Simulation summary

We ran GW (G₀W₀@HSE06) on AlN [F-43m] (+0.75% uniaxial strain along [111]) and found that its theoretical lowest direct bandgap is 6.408 eV. When AlN (F-43m) is measured, the smallest direct gap is 5.93 eV (film, spectroscopic ellipsometry).
We ran hybrid DFT (HSE06) on ordered W0.25Mo0.75S1.5Te0.5 [P3m1, #156] ((0001) in-plane biaxial strain of +1.2%) and found that its theoretical lowest direct bandgap is 1.508 eV.